Computed values

| compound | symmetry | functional | remark | volume per atom [Å^3/atom] | lab value |
|---|---|---|---|---|---|
| cubic NiO | Fm-3m | optB86b-vdW | - | 9.0 | volume = 9.11 Å³/atom (diffraction) |
| tetragonal V5Si3 | I4/mcm | r2SCAN0 | - | 12.5 | volume = 13.21 Å³/atom (diffraction) |
| monoclinic Cs2CO3 | P21/c | LAK | - | 21.2 | volume = 21.21 Å³/atom (diffraction) |
| monoclinic SnGeS3 | P21/c | PBE | - | 28.3 | volume = 24.47 Å³/atom (diffraction) |
| C14 ZrAl2 | P63/mmc | PBE | - | 17.7 | - |
| GdNi | Cmcm | PBE | - | 20.6 | volume = 20.66 Å³/atom (diffraction) |
| rhombohedral YFe3 | R-3m | BLYP | - | 15.8 | - |
| rhombohedral Cr2(SO4)3 | R-3 | HSE06+D3 | D3 may have made this false | 12.2 | volume = 12.30 Å³/atom (diffraction) |
| defect chalcopyrite ZnGa2S4 | - | optB88-vdW | - | 21.2 | - |
| monoclinic NaCeP2Se6 | P21/c | RPBE | - | 28.6 | volume = 25.52 Å³/atom (293 K, diffraction) |
| monoclinic NaSmP2S6 | P21/c | PBEsol | - | 21.5 | volume = 21.80 Å³/atom (diffraction) |
| tetragonal Cr5B3 | I4/mcm | r2SCAN-L | - | 9.1 | volume = 9.18 Å³/atom (diffraction) |
| orthorhombic BiMn2O5 | Pbam | revTPSS | - | 11.5 | volume = 11.59 Å³/atom (diffraction) |
| β-GaS | P63/mmc | MS2 | - | 23.2 | volume = 21.57 Å³/atom (diffraction) |
| cubic ZnSc2S4 | Fd-3m | rVV10 | - | 21.0 | - |
| tetragonal CsAg5Te3 | P42/mnm | HSEsol | - | 26.8 | volume = 27.51 Å³/atom (diffraction) |